Simulation summary

Crystal, Space group, Case, expt., Theory, Theoretical largest gap near EF [eV], Theoretical HOMO-LUMO gap [eV]
delta′-strontium metasilicate, -, "Se-on-O substitution (Se_O) (site 3 of 6), 1/24 substitution", -, RS-DDH, 6.959, 6.959
La2OS2, Ibam, -, -, rVV10, 1.077, 1.077
ordered In0.75Ga0.25As, Amm2, "B-on-Ga substitution (B_Ga), 1/4 substitution", "undoped In0.75Ga0.25As (alloy, F-43m): band gap = 0.57 eV (13 K, photoluminescence)", HISS, 0.863, 0.863
Mg2ZnO3, Ama2, "neutral Mg interstitial (Mg_i), supercell of 24 atoms", -, DFT-PBEsol, 2.598, 2.598